Computed values

PBEsol gives Fe3Co2Ni7 [Pmm2] (+1.2% biaxial strain in the (001) plane) an electronic DOS in a window of about ±0.4 eV centered on the Fermi energy of 0.842 states/eV per atom, a spin polarization ratio near the Fermi energy of -52.09 %, a highest spin moment of any atom of 2.837 Bohr magnetons, a strain energy Es of 2.463 meV/atom and a mean in-plane stress (negative in compression) of 3.208 GPa.
GFN1-xTB (tight binding) predicts that rhombohedral Ti4CN3 [R-3m, no. 166] ((0001)-plane biaxial strain: +1.5%) has a strain energy Es of 5.695 meV/atom and a mean in-plane stress (negative in compression) of 6.047 GPa.
HSE06 gives monoclinic ordered Ga1.5Al0.5O3 [Cm, no. 8] a calculated direct band gap of 4.751 eV. In the lab, Ga1.5Al0.5O3 (alloy, monoclinic beta, C2/m) shows a band gap of 5.15 eV (film, XPS energy loss onset).
SCAN predicts that HgS2 [Pa-3] (remark: doubtful: so small a gap may close between the k-points) has a calculated energy gap of 0.1 eV.